First-principles data

The (100) surface of LuNi2B2C (space group I4/mmm) (5.1 Å film) was studied in PW91, where its vacuum work function equals 4.27 eV.
Neutral interstitial Pd in monoclinic PdTaNbS₆ (space group Cm) (supercell size: 27 atoms) was studied in rev-vdW-DF2, where its N(E) within ~0.4 eV of E_F equals 0.236 states/eV per atom.
A (101̄1)-oriented surface of trigonal MgAl₂ (space group P3̄m1) (film 7.6 angstroms in thickness) was studied in EAM (force field), where its γ_surf equals 0.70 J/m^2.
Within PBE+D3(BJ), trigonal In₄TeSe₂S (space group P3m1) is found to have a unit cell dimension a of 4.069 Å and a unit-cell parameter c of 16.89 Å.
Within DFT-r2SCAN, a neutral Li vacancy in wurtzite LiBr (space group P63mc) (36-atom cell, Li-rich) is found to have a defect formation enthalpy ΔH_f of 4.89 eV.
An ultrathin sheet of monoclinic Sn₂SSe₃ (space group Pm) (2-layer-thick film) was studied in PBEsol+D3 (remark: doubtful), where its ionization potential equals 5.92 eV.
Within DFT-PBEsol, a (0001)-oriented surface of trigonal Li₂MnO₂ (space group P3̄m1) (film 15.7 angstroms in thickness) is found to have a maximum local spin moment of 4.143 μ_B.
Within PBE+D3(BJ), orthorhombic TaVS₅ (space group Pmm2) is found to have a unit cell dimension a of 4.222 Å, a lattice constant b of 4.708 Å, a unit-cell parameter c of 8.401 Å, a mass per unit volume of 3.900 g/cm³, an average nearest-neighbor distance ⟨d_NN⟩ of 2.237 Å and an average spacing between adjacent layers of 8.401 Å.
monoclinic Hg₂In₃GaSe₈ (space group C2) was studied in DFT-PBEsol, where its volume equals 27.7 A^3/atom.
A (112̄0)-oriented surface of rhombohedral KGdOSe (space group R3m) (film 5.8 angstroms in thickness) was studied in DFT-PBE, where its ionization potential equals 4.06 eV.
tetragonal Ni₄MgMnSn₂ (space group P4/mmm) was studied in SevenNet-0 (machine-learned potential), where its volume equals 14.2 A^3/atom.
Within GFN1-xTB (tight binding), cubic Al₃GaAs₄ (space group P4̄3m) is found to have a volume of 22.2 A^3/atom.
An I-on-Se substitution in tetragonal ZnSe (space group I4̄m2) (-1% biaxial strain in the (001) plane, 1/16 doping) was studied in PBE+D3 (remark: doubtful: it includes the strain energy of another functional's geometry), where its substitution energy E_sub equals 1.80 eV.
A (112̄0)-oriented surface of trigonal MgCd₂ZnS₄ (space group P3m1) (film 6.0 angstroms in thickness) was studied in revPBE+D3(BJ), where its ionization potential equals 6.03 eV.
Within DFT-r2SCAN, monoclinic InAl₃PAs₃ (space group Pm) is found to have a highest Γ-point phonon frequency of the simulation cell of 419.4 cm^-1.
rhombohedral Pb₄SnSe₃Te₂ (space group R3m) was studied in MACE-MPA-0 (machine-learned potential), where its lowest optical-branch frequency at the BZ center (negative for an imaginary mode) equals 12.67 cm^-1.
PbO-type FeTe was studied in rev-vdW-DF2, where its volume equals 21.1 A^3/atom. When FeTe (P63/mmc) is measured, the volume is 17.67 Å³/atom (diffraction).
A Pt-on-Ag substitution (site 3 of 4) in tetragonal AuAg₉In₂ (space group P4/mmm) (Pt doping level: 11.1%) was studied in DFT (LDA), where its N(E) within ~0.4 eV of E_F equals 0.320 states/eV per atom.
Within PET-OMat-S (machine-learned potential), a neutral missing N atom in rhombohedral Ca₂NI (space group R3̄m) (28-atom cell, chemical potentials of the pure elements) is found to have a defect formation enthalpy ΔH_f of 3.03 eV.
Within DFT-PBE, a (101̄0)-oriented surface of hexagonal SnSiC₂ (space group P6₃mc) (film 11.6 angstroms in thickness) is found to have an average nearest-neighbor distance ⟨d_NN⟩ of 1.940 Å, a slab thickness between the outermost nuclei of 10.67 Å and a shortest nearest-neighbor distance of 1.740 Å.
A W-on-vanadium substitution in tetragonal ZrVF₆ (space group I4/mmm) (site fraction 1/4) was studied in DFT-PBEsol, where its total spin magnetic moment of the cell equals 1 μ_B and its maximum local spin moment equals 2.087 μ_B.
The (11-20) surface of CsRbI2 (space group R-3m) (8.1 Å film) was studied in HSE06@PBE, where its ionization potential equals 5.70 eV.
A (010)-oriented surface of monoclinic PdNiGeSi (space group P2₁/m) (film 3.4 angstroms in thickness) was studied in DFT-PBEsol, where its N(E) within ~0.2 eV of E_F equals 0.466 states/eV per atom.
A (110)-oriented surface of tetragonal W₂GeSi₃ (space group P4mm) (film 4.6 angstroms in thickness) was studied in DFT-r2SCAN, where its vacuum work function equals 4.67 eV.